Simulation summary

Crystal	Space group	System	Method	Remark	Result	measured
(100) SnTe5 surface	No. 10	16.4 Å film	DFT (PBEsol)	-	E_surf 0.3 J/m2	-
(10-10) In3Ir2Ti3 surface	No. 189	19.0 Å film	DFT (r2SCAN)	-	work function φ 4.2 eV	-
Pd2Pt3Zn4	No. 164	-	hybrid DFT (HSE06)	-	DOS near EF (about ±0.4 eV) 0.230 states/eV per atom	-
Al2CuHf	No. 123	neutral Cu on the Hf site, 32-atom cell	SG4	-	DOS near EF (about ±0.4 eV) 0.386 states/eV per atom	-
Ba8Mg	I4/mmm	-	DFT (PBEsol)	-	average volume per atom 54 Å³ per atom	-
RbK2I3	P-3m1	(10-10) surface, 13.1 Å film	WC	doubtful: it includes the strain energy of another functional's geometry	E_surf 0.3 J/m2	-
ordered InP0.2As0.2Sb0.6	No. 44	neutral missing Sb atom (site 1 of 3), 30-atom cell, from the pure elements	SG4	doubtful: it includes the strain energy of another functional's geometry	ΔEf 2.1 eV	-
Fe2Ge	No. 189	Al substitutional on Fe (12-fold site), 1 in 18	r2SCAN+rVV10	doubtful: the cells may differ in a second way, such as a distortion that only some of them made, so their differences needn't come from the stated change	DOS near EF (about ±0.4 eV) 0.554 states/eV per atom; spin polarization near EF -39.83 %; total magnetization of the cell 36.95 μ_B; maximum spin magnetic moment on a single atom 2.713 μ_B	-
(11-20) CuHfZn surface	No. 187	10.7 Å film	TASK	-	work function φ 4.2 eV	-
PtNi3	I4/mmm	(100) surface, 3.6 Å film	hybrid DFT (HSE06)	doubtful: the cells may be in different spin or electronic states, so their differences needn't come from the stated change	DOS near EF (about ±0.2 eV) 0.241 states/eV per atom; spin polarization near EF -0.30 %; maximum spin magnetic moment on a single atom 1.283 μ_B	-
AgSc4Zn	No. 123	-	DFT (r2SCAN)	-	calculated bandgap energy 0.0 eV	-
Al2N3Sc	No. 119	-	DFT (r2SCAN)	-	calculated largest energy gap near the Fermi level 2.890 eV; calculated HOMO-LUMO gap 2.890 eV	-
(001) AgHfSc surface	No. 62	12.0 Å film	DFT (LDA)	doubtful: it includes the strain energy of another functional's geometry	E_surf 2.5 J/m2	-
CaAu3Sn3	P21/m	-	DFT (PBEsol)	-	average volume per atom 23 Å³ per atom	-
TlPdF3	Pm-3m	neutral Pd vacancy, 40-atom cell, from the pure elements	DFT (r2SCAN)	-	ΔEf -0.7 eV	-
Ca2Pd3AuSi4	P-4m2	neutral Pd vacancy (site 3 of 3), 40-atom cell, from the pure elements	DFT (LDA)	doubtful: it includes the strain energy of another functional's geometry	ΔEf 1.9 eV	-
Al2O4Zn spinel	No. 227	Au substitutional on Al, 1 in 16	hybrid DFT (HSE06)	-	lattice parameter along the a axis 8.135 Å; avg. dopant–NN distance (6 neighbors) 2.150 Å; relative variation of the volume per atom 2.035 %	-
(110) Al3Co2Zn surface	No. 123	4.0 Å film	DFT (PBEsol)	-	E_surf 1.8 J/m2	-
Cu8Ge	No. 139	-	PET-OMat-S (machine-learned potential)	-	enthalpy of formation 0.0 eV atom⁻¹	-
(11-20) CoCuS2 surface	No. 166	14.9 Å film	hybrid DFT (HSE06)	doubtful: it includes the strain energy of another functional's geometry	E_surf 0.9 J/m2	-
Ni2GaSi	P4/mmm	Pd substituting for Ni, 1 in 16	hybrid DFT (HSE06)	-	DOS near EF (about ±0.4 eV) 0.184 states/eV per atom	-
ZnTe2V2O10	P-1	neutral Te vacancy, 30-atom cell, from the pure elements	revTPSS	doubtful: it includes the strain energy of another functional's geometry	ΔEf 5.9 eV	-
AlCo7Si8	No. 1	far pair	DFT (r2SCAN)	-	E_int of the pair (< 0 for attraction) 0.368 eV	-
hexagonal perovskite Ba5O15Ta4	-	Na substitutional on Ba (site 1 of 3), 1 in 5	hybrid DFT (HSE06)	-	calculated HOMO-LUMO gap 0.000 eV; maximum spin magnetic moment on a single atom 0.092 μ_B	-
BaZn2AlSn	I4mm	(100) surface, 11.5 Å film	HSE12+SOC	-	work function φ 3.5 eV	-
ilmenite-type O3SnZn	-	Pt substitutional on Zn, 1 in 8	r2SCANh	doubtful: the cell isn't fully relaxed	calculated largest energy gap near the Fermi level 1.220 eV; calculated HOMO-LUMO gap 1.220 eV	undoped O3SnZn (R-3): optical gap = 3.7 eV (at an unstated temperature, by optical absorption)
InGaO2	R-3m	(11-20) surface, 6.0 Å film	r2SCAN+D3(BJ)-ATM	-	IP 4.5 eV	-
ZrNbMoN3	P-3m1	Sn substituting for Mo, 1 in 8	DFT (PBEsol)	-	DOS near EF (about ±0.4 eV) 0.388 states/eV per atom	-
Fe3Co2	P4/mmm	(101) surface, 11.0 Å film	hybrid DFT (HSE06)	-	DOS near EF (about ±0.2 eV) 0.195 states/eV per atom; spin polarization near EF -5.49 %; maximum spin magnetic moment on a single atom 3.349 μ_B	-
Y4AlGa3O12	P-1	-	DFT (PBEsol)	-	average volume per atom 11 Å³ per atom	-
ordered TiIn0.5Al0.5	No. 123	Nb substitutional on Ti, 1 in 16	DFT (r2SCAN)	-	DOS near EF (about ±0.4 eV) 0.723 states/eV per atom	-
Co3Cu5Ni2	No. 156	Pd substitutional on Cu (site 2 of 5), 20% Pd	DFT (r2SCAN)	-	DOS near EF (about ±0.4 eV) 0.665 states/eV per atom; spin polarization near EF -53.60 %; total magnetization of the cell 7.181 μ_B; maximum spin magnetic moment on a single atom 2.060 μ_B	-